We ran rev-vdW-DF2 on ScGe2InTe5 (P3m1, No. 156) (under 2 GPa pressure) and found that its average volume per atom is 27.7 Å3/atom.
We ran PET-OMAD-S (machine-learned potential) on In2GaAl4N7 (Imm2, No. 44) (remark: without LO-TO splitting) and found that its highest phonon wavenumber at q = 0 (without LO–TO splitting) is 767 cm^-1.
When Mn2SSe (P-6m2, No. 187) is calculated with DFT (PBEsol) (remark: doubtful), the N(E) within ~0.2 eV of E_F is 0.188 states/eV per atom.
We ran GFN1-xTB (tight binding) on Ti5CN4 (C2/m, No. 12) ((001) biaxial strain, ε = -2%) and found that its strain-induced change in total energy is 9.374 meV per atom and its mean in-plane normal stress in the tension-positive convention is -8.584 GPa.
When TiMo (Cmmm) (-1.6% uniaxial strain along [010]) is calculated with DFT (PBE), the lattice parameter along the a axis is 3.193 Å, the b is 4.592 Å, the length of lattice vector c is 4.333 Å, the mass density is 7.518 g/cm³, the mean nearest-neighbour distance is 2.691 Å and the minimum first-shell distance around Mo is 2.691 Å.
When Cd2Zn3S3Se2 (R3m, No. 160) (uniaxial strain ∥ [0001]: +3%) is calculated with DFT (LDA), the strain-induced change in total energy is 6.028 meV per atom and the uniaxial stress σ (positive in tension) is 2.926 GPa.
When a nanosheet of LaLuGeI2 is calculated with DFT (PBEsol) (remark: doubtful), the electron affinity (EA) is 4.33 eV.
We ran PBE+D3 on Li2GaAlO4 (C2/m) (+1% biaxial strain in the (001) plane) and found that its average volume per atom is 8.6 Å3/atom.
When sodium monosilicide (NaSi) (Fm-3m, No. 225) is calculated with PET-MAD-S 1.6 (machine-learned potential), the formation enthalpy is 0.96 eV atom⁻¹.
We ran rev-vdW-DF2 on SnWSeTe3 (P3m1, No. 156) (under 2 GPa pressure) and found that its lattice parameter along the a axis is 3.566 Å, its length of lattice vector c is 14.11 Å, its mass density is 8.172 g/cm³, its mean nearest-neighbour distance is 2.805 Å, its minimum first-shell distance around Sn is 2.688 Å and its maximum distance from Sn to its first-shell neighbors is 2.688 Å.
When GaAlAsBi (I212121, No. 24) is calculated with PET-OMAD-S (machine-learned potential), the Voigt–Reuss–Hill shear modulus is 27.13 GPa, the isotropic Young's modulus in the Voigt–Reuss–Hill (VRH) scheme is 69.15 GPa, the Poisson's ratio (Voigt–Reuss–Hill average) is 0.274, the longitudinal wave speed c_L in a polycrystal is 3.853 km s⁻¹, the isotropic aggregate V_S is 2.148 km s⁻¹ and the Debye temperature from elastic wave velocities is 237.8 K.
We ran LDA (VWN) on CoNi3Si4 (R3, No. 146) and found that its theoretical bandgap energy is 0.00 eV.
When a nanosheet of SrSn3O4 is calculated with DFT (PBEsol), the mean nearest-neighbour distance is 2.205 Å, the distance between the outermost atomic planes is 2.328 Å and the lattice parameter along the a axis is 5.532 Å.
We ran rev-vdW-DF2 on Mo4Se3Te5 (Pm, No. 6) ((001) biaxial strain, ε = -3%) and found that its maximum distance from Mo to its first-shell neighbors is 2.716 Å and its ε_zz (z normal to the (001) plane) is 1.605 %.
When Mg2SnGeO6 (R3, No. 146) is calculated with DFT (PBE) (remark: without LO-TO splitting), the highest phonon wavenumber at q = 0 (without LO–TO splitting) is 665 cm^-1.
We ran HSE06@PBE on W4Se3Te5 (P3m1, No. 156) ((0001) biaxial strain, ε = +0.8%) and found that its theoretical bandgap energy is 1.03 eV.
When TaCrN2 (P3m1, No. 156) (at the lattice parameters of TaNbN2) is calculated with DFT (PBE), the mean nearest-neighbour distance is 2.036 Å and the mean distance d_avg of the 4 nearest atoms from the Cr site is 2.000 Å.
When CdMg3Se4 (Amm2, No. 38) is calculated with PET-OMAD-S+D3(BJ) (machine-learned potential), the average volume per atom is 26.8 Å3/atom.
We ran DFT (PBE) on MgCdZn2O4 (Amm2, No. 38) (uniaxial [010] strain of +1.5%, laterally clamped) (remark: without LO-TO splitting) and found that its highest phonon wavenumber at q = 0 (without LO–TO splitting) is 548 cm^-1.
When delta-hafnium mononitride is calculated with PW91 (remark: without LO-TO splitting), the highest phonon wavenumber at q = 0 (without LO–TO splitting) is 486 cm^-1.
When Pb2TiSnO6 (P4/mmm) (P4/mmm order with 33% unlike pairs) is calculated with DFT (PBE), the energy relative to the ordered Fm-3m structure is 11.99 meV per atom.
When hcp Ge (P63/mmc) is calculated with DFT (PBEsol), the average volume per atom is 18.3 Å3/atom. As measured, Ge (Fd-3m) has a volume of 22.64 Å³/atom (298 K, diffraction).
We ran DFT (PBE) on 4H-zinc(II) sulfide (+1.6% biaxial (0001) strain at constant perpendicular cell length) and found that its theoretical minimum direct band gap is 1.888 eV. Experimentally, unstrained ZnS (4H, P63mc) has a band gap of 3.85 eV.
When LaLuY2O6 (Pm, No. 6) is calculated with DFT (r2SCAN), the lattice parameter along the a axis is 5.870 Å, the b is 3.672 Å, the length of lattice vector c is 6.528 Å, the mass density is 6.936 g/cm³, the mean nearest-neighbour distance is 2.262 Å and the lattice angle β of the conventional cell is 90.96 °.
We ran MEAM (force field) on bcc zirconium and found that its average volume per atom is 22.9 Å3/atom. Measurements on it find a volume of 23.72 Å³/atom (diffraction).
When Cu2Pt (R32, No. 155) is calculated with WC, the N(E) within ~0.2 eV of E_F is 0.518 states/eV per atom.
We ran DFT (r2SCAN) on MgZnW2O8 (P2, No. 3) ((001) biaxial strain, ε = +3%) and found that its theoretical minimum direct band gap is 3.517 eV.
We ran MEAM (force field) on CoPd (R-3m, No. 166) (under 4.5 GPa pressure) and found that its average volume per atom is 12.9 Å3/atom.
When Mg3ScAg4 (P4/mmm, No. 123) (P4/mmm chemical order, 33% hetero-pairs) is calculated with PET-MAD-S 1.6 (machine-learned potential), the energy relative to the ordered Im-3m structure is -21.29 meV per atom.
We ran DFT (PBEsol) on Au4InBi (R3) (+3% uniaxial strain along [0001]) (remark: without LO-TO splitting) and found that its highest phonon wavenumber at q = 0 (without LO–TO splitting) is 183 cm^-1.
When YAlN2 (R-3m) is calculated with DFT (PBEsol), the theoretical minimum direct band gap is 2.055 eV.
When CaCdI4 (P2/m, No. 10) is calculated with PBE+D3(BJ), the Voigt–Reuss–Hill shear modulus is 8.00 GPa, the isotropic Young's modulus in the Voigt–Reuss–Hill (VRH) scheme is 20.44 GPa and the Poisson's ratio (Voigt–Reuss–Hill average) is 0.278.